First-principles data

Q: What does PBE+U give for Rb2AgVO4 (Cmc21)?
A: The formation energy is -1.93 eV atom⁻¹.

Q: What does PBE give for In4ClSe2S (Cm, #8)?
A: The formation energy is -0.41 eV atom⁻¹.

Q: What does PBE give for the lithium tantalum niobium oxide Li3Ta2NbO9 (P-3m1, #164)?
A: The formation energy is -2.55 eV atom⁻¹.

Task: estimate the PBEsol result for the cesium tantalum oxide Cs3TaO8 (I-42m, #121).
Answer: formation energy -1.51 eV atom⁻¹

Q: What does rVV10 give for the molybdenum tungsten sulfide MoWS4 (P-3m1, #164) (remark: doubtful: it includes the strain energy of another functional's geometry)?
A: The formation energy is -0.90 eV atom⁻¹.

Q: What does PBE give for KScHf2O6 (Amm2)?
A: The formation energy is -3.14 eV atom⁻¹.

Task: estimate the MACE-MPA-0+D3(BJ) (machine-learned potential) result for the cadmium tin oxide CdSnO2 (P4mm, #99).
Answer: formation energy -1.16 eV atom⁻¹

Task: estimate the MS2 result for CaGa2 (P6/mmm).
Answer: formation energy -0.48 eV atom⁻¹
In experiments on CaGa2 (P63/mmc), the formation enthalpy is -116 kJ/mol (give or take 0.05, at 298 K, by liquid-gallium solution calorimetry).

Q: What does PBEsol give for In3N2P (P3m1)?
A: The formation energy is 0.04 eV atom⁻¹.

Q: What does r²SCAN give for hexagonal Ni2In (P6_3/mmc, #194)?
A: The formation energy is -0.02 eV atom⁻¹.

Q: What does PBEsol give for the lead hafnium titanium oxide Pb2HfTiO6 (P4/mmm, #123) (remark: doubtful: it includes the strain energy of another functional's geometry)?
A: The formation energy is -2.41 eV atom⁻¹.

Q: What does rSCAN give for PtMoTe4 (P2/m) (remark: doubtful: it includes the strain energy of another functional's geometry)?
A: The formation energy is -0.16 eV atom⁻¹.

Q: What does PET-MAD-S 1.6 (machine-learned potential) give for NaBr (P63/mmc) (started as P-62m)?
A: The formation energy is -1.84 eV atom⁻¹.
In experiments on NaBr (Fm-3m), the formation enthalpy is -361 kJ/mol (compiled standard enthalpy).

Task: estimate the PBE result for Cd2SSe (P3m1, #156).
Answer: formation energy -0.62 eV atom⁻¹

Q: What does PBE give for intermetallic AgCuSn (I4/mmm, #139)?
A: The formation energy is 0.04 eV atom⁻¹.

Task: estimate the MACE-MPA-0 (machine-learned potential) result for FeCrSiGe (P2_1, #4).
Answer: formation energy -0.19 eV atom⁻¹

Task: estimate the PET-MAD-S 1.6 (machine-learned potential) result for the scandium indium nitride Sc2InN3 (P4/mmm, #123).
Answer: formation energy -1.44 eV atom⁻¹

Task: estimate the PBE result for the tantalum tungsten silicide TaWSi4 (Cmmm, #65).
Answer: formation energy -0.37 eV atom⁻¹

Task: estimate the r²SCAN+rVV10 result for Sb2Se (P4/nmm, #129) (remark: doubtful: it includes the strain energy of another functional's geometry).
Answer: formation energy 0.16 eV atom⁻¹

Task: estimate the MACE-MPA-0 (machine-learned potential) result for Ba2PbHf3O9 (P4/mmm).
Answer: formation energy -3.25 eV atom⁻¹

Q: What does PBE give for intermetallic ZrCoAuIn (P4mm, #99)?
A: The formation energy is -0.25 eV atom⁻¹.

Q: What does PBEsol give for Ga4Sb3As (P-43m)?
A: The formation energy is -0.15 eV atom⁻¹.

Task: estimate the WC result for Y2Re4SnGeC2 (Amm2, #38) (remark: doubtful: it includes the strain energy of another functional's geometry).
Answer: formation energy -0.12 eV atom⁻¹

Q: What does LDA give for SnBi2Te4 (I-4m2)?
A: The formation energy is -0.12 eV atom⁻¹.
Measurements on SnBi2Te4 (R-3m) find a formation enthalpy of -170.5 kJ/mol (298 K, EMF).